Calculated properties

Task: estimate the DFT-PBEsol result for RuCa₂H₆ (Fm3̄m).
Answer: calculated smallest valence-to-conduction band gap at the same k-point 2.379 eV

Task: estimate the DFT-r2SCAN result for WSnO₅ (I4mm) (under 10 GPa).
Answer: calculated band gap E_g 2.6 eV

As measured, Bi2SeTe2 (alloy, R-3m) has a bulk modulus of 38.3 GPa (synchrotron powder diffraction).
Task: estimate the DFT (LDA) result for Bi₂SeTe₂ (R3m).
Answer: B_0 45 GPa

Q: What does SevenNet-0 (machine-learned potential) give for LaScCu2O4 (C2/m)?
A: The cell volume per atom is 16 A^3/atom.

Q: What does PBE+D3(BJ) give for GaTlSSe (P6̄m2) (+2% axial strain along [11̄00] at fixed cross-section)?
A: The strain energy E_s is 2.093 meV/atom and the uniaxial stress (+ tensile, − compressive) is 1.389 GPa.

Q: What does HSEsol give for selenium disulfide (SeS₂) (C2) (P1-type order, 67% pairs of dissimilar atoms)?
A: The calculated band gap E_g is 2.1 eV.

Task: estimate the DFT-PBEsol result for stishovite (silica) (P4₂/mnm) (remark: doubtful).
Answer: ΔE relative to P6222 53.66 meV/atom

Q: What does DFT-r2SCAN give for GaSc₂YN₄ (C2/m) (-1.2% uniaxial deformation along [001])?
A: The electron band mass is 0.30 m_0.

Q: What does DFT-PBEsol give for Al2PAs (R3m) (at 6 GPa)?
A: The calculated band gap E_g is 1.1 eV.

Q: What does PET-MAD-S 1.6 (machine-learned potential) give for InCd₃ (Immm) (+0.8% uniaxial deformation along [100])?
A: The cell volume per atom is 23 A^3/atom.

Q: What does DFT-HSE06 give for ordered MoSe₁.₂₅Te₀.₇₅ (Pm) (biaxially strained by -1.5% in the (001) plane, cell otherwise fixed)?
A: The calculated band gap E_g is 1.1 eV.

Task: estimate the PET-MAD-S 1.6 (machine-learned potential) result for SiSn (Pmma) (-1.6% biaxial strain in the (001) plane).
Answer: minimum optical phonon frequency ω_min at the Γ point (imaginary modes negative) 75.31 cm⁻¹